Calculated properties

| compound | symmetry | system | functional | remark | result | experiment |
|---|---|---|---|---|---|---|
| BaMnNi₂AlAs₂ | I4/mmm | - | r²SCAN | - | energy of formation -0.79 eV per atom | - |
| Sr₂YCoO₅ | Cc | - | r2SCAN+U | - | volume 13.1 Å³ per atom | - |
| AuRe₃Se₄ (011) | P1̄ | - | r2SCAN+rVV10 | - | surface energy 0.47 J/m² | - |
| Mn₅Al₈ | I4̄3m | - | r²SCAN | - | net moment 0.00 μB per atom | - |
| cuprous ferrite | R3̄ | - | HSE06 | the magnetic order is undecided | net moment 0.00 μB per atom | CuFeO2 (delafossite, rhombohedral, R-3m): saturation moment per atom 1.25 μB (powder, in a saturating field, 8 K, pulsed-field magnetization) |
| Y₃N | I4/mmm | - | r²SCAN | - | density 4.94 g/cm³; energy above competing phases 50 meV/atom; cohesive energy 5.22 eV/atom; states at Fermi level 0.57 per eV per atom | - |
| Ga₃VO₆ | C2/c | - | r2SCAN+U | - | volume 10.7 Å³ per atom | - |
| K₄CdSbP | R3m | - | HSE06 | - | calculated band gap 1.32 eV | - |
| LaAl₂PBr₆ | Ccce | - | r2SCAN+rVV10 | - | net moment 0.00 μB per atom | - |
| niobium nitride (110) | Fm3̄m | - | r²SCAN | perhaps lowered by a distortion | surface energy 1.83 J/m² | - |
| dititanium oxide | Pnnm | - | r²SCAN | - | energy of formation -1.99 eV per atom | - |
| NaV4S8 | Cm | (20-1) surface | r²SCAN | - | surface energy 0.23 J/m² | - |
| WRe₃C₂ | P3m1 | - | r²SCAN | - | density 18.07 g/cm³; energy above competing phases 61 meV/atom; cohesive energy 7.68 eV/atom; states at Fermi level 0.33 per eV per atom | - |
| NaInSnSb (0001) | R3̄m | - | r2SCAN+rVV10 | - | ionization potential 2.44 eV | - |
| KV₄O₈(PO₄)·4H₂O | P2/c | - | r2SCAN+U | - | net moment 0.00 μB per atom | - |
| Na2Mn3SiO6 | P-31m | - | r2SCAN+U | - | energy of formation -2.10 eV per atom | - |
| Ra₄AcThMo₂O₁₂ | Cc | - | HSE06 | the magnetic order is undecided | largest atomic moment 0.58 μB; magnetisation 0.00 T; lead of parallel spins over the best other order 0.0 meV per magnetic atom | - |
| TiTaMn₄ | P6₃mc | double counting: fixed, bands: pbesol, kelvin: 600 | PBEsol+DMFT at 600 K with a fixed double counting, paramagnetic | - | paramagnet's gap by DMFT 0.0 eV; mass enhancement by DMFT 1.87; electronic heat capacity coefficient γ by DMFT, per formula unit 53.3 mJ/(mol K²); lasting local moment by DMFT 1.01 μB; instantaneous local moment by DMFT 2.3 μB | - |
| LiMn₄O₈ | Cm | - | r2SCAN+U | - | bulk modulus 119 GPa | - |
| K₈Ag₂MoS₈ | Cc | - | r²SCAN | - | density 2.31 g/cm³; energy above competing phases 54 meV/atom; cohesive energy 3.23 eV/atom | - |
| molybdenum tetrasulfide | P1 | - | r2SCAN+rVV10 | the crystal is unstable | energy given off on taking up O2 3.74 eV per molecule | - |
| NiMo2N3 | P-31m | - | r²SCAN | - | net moment 0.09 μB per atom | - |
| Au₂MoS₄ | Pm | - | r2SCAN+rVV10 | - | density 6.90 g/cm³; energy above competing phases 63 meV/atom; cohesive energy 4.12 eV/atom | - |
| Cu2MnFeO4 | P-1 | - | r2SCAN+U | - | largest atomic moment 3.97 μB; magnetisation 0.00 T; lead of parallel spins over the best other order -29 meV per magnetic atom | - |